Computed values

We ran r2SCAN on orthorhombic TiVN (Pnma, No. 62) and found that its average volume per atom is 11.2 Å^3/atom.

We ran r2SCAN+U+rVV10 on tetragonal Bi2VO5 (I4mm, No. 107) and found that its calculated lowest direct bandgap is 1.64 eV.

We ran HSE06 on tetragonal CuGaSi2As4 (I-42m, No. 121) and found that its calculated electronic band gap is 0.60 eV.

We ran r2SCAN on hexagonal Ti3V3Si2B (P-62m, No. 189) and found that its largest atomic magnetic moment is 0.76 Bohr magnetons, its magnetic polarization J is 0.00 T, its magnitude of the spin polarization at the Fermi level is 0.0 % and its energy gain of the FM state over the most stable alternative spin configuration is -1 meV per magnetic atom.

When half-Heusler LiMgBi (F-43m) is calculated with HSEsol, the average volume per atom is 25.1 Å^3/atom.

When hexagonal MgHf2Al3 (P63/mmc, No. 194) is calculated with PBE, the formation energy from the elements is -0.30 eV per atom.

When hexagonal MnPdGe (P-62m, No. 189) is calculated with r2SCAN, the formation energy from the elements is -0.40 eV per atom.

When monoclinic NaCoGeO4 (P2/c, No. 13) is calculated with r2SCAN, the bulk modulus is 98 GPa.

We ran r2SCAN+rVV10 on tetragonal Na2HfI6 (I4/m, No. 87) and found that its net magnetic moment μ is 0.00 μB per atom.

When ScSbO4 (P2/c) is calculated with PBE, the formation energy from the elements is -2.29 eV per atom.

When monoclinic CrWO4 (C2/m, No. 12) is calculated with PBE, the crystallographic density D_x is 7.80 g/cc, the formation energy with respect to competing phases is 7 meV per atom and the cohesive energy E_c is 6.21 eV per atom.

We ran r2SCAN+rVV10 on orthorhombic K2HgSe2 (Ibam, No. 72) (ISPIN = 1) and found that its calculated electronic band gap is 1.69 eV.

We ran r2SCAN on tetragonal magnesium cyanamide (I-4m2, No. 119) and found that its average volume per atom is 13.9 Å^3/atom.

We ran r2SCAN on Mn2FeBe3 (Cm) and found that its crystallographic density D_x is 5.21 g/cc, its cohesive energy E_c is 3.80 eV per atom and its density of states at the Fermi level is 0.439 per eV per atom.

We ran the Wannier-Mott model (on r2SCAN's masses and permittivity) on trigonal BaAlSiH (P3m1, No. 156) (remark: by the Wannier-Mott model) and found that its calculated electron–hole binding energy counted in the optical gap E_opt is 0.03 eV.

We ran r2SCAN on trigonal Li3RuCu3 (P-3, No. 147) and found that its formation energy from the elements is 0.20 eV per atom.

When cubic perovskite potassium calcium fluoride is calculated with r2SCAN, the G is 28 GPa and the modulus of elasticity is 72 GPa.

When rhombohedral LiReMn2H6 (R-3, No. 148) is calculated with r2SCAN+rVV10, the formation energy from the elements is -0.13 eV per atom.

We ran r2SCAN+U on AgMn2F6 (R3) and found that its crystallographic density D_x is 4.52 g/cc and its formation energy with respect to competing phases is 45 meV per atom.

When cubic iron chromium sulfide (Fd-3m, No. 227) is calculated with PBEsol, the largest atomic magnetic moment is 2.67 Bohr magnetons, the magnetic polarization J is 0.21 T, the magnitude of the spin polarization at the Fermi level is 89 % and the energy gain of the FM state over the most stable alternative spin configuration is -175 meV per magnetic atom. Measurements on FeCr2S4 (Fd-3m) find an ordered moment of 3.69 μB (for Fe, 4 K, neutron powder diffraction) and a saturation moment per atom of 0.227 μB (spinel).

We ran PBE on rhombohedral Li3(SO4)Br (R3m, No. 160) and found that its crystallographic density D_x is 2.65 g/cc, its formation energy with respect to competing phases is 47 meV per atom and its cohesive energy E_c is 4.20 eV per atom.

When Co9P4 (Pm-3m) is calculated with r2SCAN, the net magnetic moment μ is 0.23 μB per atom.

We ran r2SCAN on rhombohedral Sm2Co15Ga2 (R-3m, No. 166) and found that its average volume per atom is 13.1 Å^3/atom.

When monoclinic K2CaHfTe4 (P2/m, No. 10) is calculated with PBE, the average volume per atom is 35.0 Å^3/atom.

We ran PBEsol+DMFT at 600 K on orthorhombic SrFe2N3 (Cmc21, No. 36) (double counting: following, kelvin: 600) and found that its minimum of the magnetic-ion character at the VBM and at the CBM (DMFT, 0 if gapless or if the gap is set by a wide band) is 0.0 %.

When NaBiHgF6 (P3) is calculated with r2SCAN, the average volume per atom is 13.0 Å^3/atom.

We ran r2SCAN on hexagonal cesium magnesium fluoride (P63/mmc, No. 194) and found that its net magnetic moment μ is 0.00 μB per atom.

When tetragonal Rb4Fe3Cl12 (I4/mmm, No. 139) is calculated with r2SCAN+U+rVV10 fit to orders, the magnon bandwidth from energy mapping is 67 meV, the Curie-Weiss temperature from energy mapping is -636 K and the magnon velocity from energy mapping is 32.0 km/s.

We ran PBE on cubic K4TiS4 (P-43m, No. 215) and found that its calculated electronic band gap is 2.50 eV.

When tetragonal Ba3La2Cu4O10 (I4mm, No. 107) is calculated with PBEsol (remark: the magnetic order is undecided), the largest atomic magnetic moment is 0.13 Bohr magnetons, the magnetic polarization J is 0.02 T, the magnitude of the spin polarization at the Fermi level is 44 % and the energy gain of the FM state over the most stable alternative spin configuration is 0.0 meV per magnetic atom.

When Y3C4S (Immm) is calculated with r2SCAN, the G is 56 GPa and the modulus of elasticity is 145 GPa.

We ran r2SCAN on trigonal SrIrTcO6 (P-31c, No. 163) and found that its formation energy from the elements is -1.72 eV per atom.